Calculated properties

r2SCAN predicts that D019 TiCo₃ has a real part of the relative permittivity at 633 nm of 15 and an ε″(633 nm) of 36.
r2SCAN gives NbV₆Mo₅ in No. 65 a single-crystal elastic constant C11 of 282 GPa, a single-crystal elastic constant C12 of 233 GPa, a single-crystal elastic constant C13 of 160 GPa, a single-crystal elastic constant C22 of 284 GPa, a single-crystal elastic constant C23 of 160 GPa and a single-crystal elastic constant C33 of 356 GPa.
r2SCAN+rVV10 gives stibnite-type bismuth trisulfide an incompressibility of 36 GPa. When it is measured, the bulk modulus is 36.6 GPa (pressure-volume equation of state).
r2SCAN predicts that Nb4GaC2As in P-6m2 has an As-site V_zz of -4.56 ×10²¹ V/m², an electric field gradient asymmetry η at the arsenic nucleus of 0.00, an As NQCC (absolute value) of 34.3 MHz and a highest As NQR frequency of 17.1 MHz.
HSE06 predicts that AgBiSnS4 in Imma has a calculated band gap of 0.80 eV.
r2SCAN predicts that Pt₄B in No. 141 has a 5d-projected electron count per Pt site in the occupied bands of 8.9, a centroid of the occupied Pt 5d PDOS (E_F = 0) of -3.32 eV, a 2p-projected electron count per B site in the occupied bands of 2.4 and a centroid of the occupied B 2p PDOS (E_F = 0) of -5.86 eV.
r2SCAN predicts that ScZrAu₂ in No. 123 has an average partial charge on scandium by Bader partitioning of 1.65 e, an average partial charge on zirconium by Bader partitioning of 1.62 e and an average partial charge on gold by Bader partitioning of -1.63 e.
r2SCAN gives ReAl₆ in No. 63 a ratio of absorption cross-section to particle volume for a small sphere suspended in water at wavelengths of 400 to 700 nm of 7.5 μm²/μm³ and a ratio of absorption cross-section to particle volume for a small sphere suspended in water at wavelengths of 700 to 1350 nm of 3.4 μm²/μm³.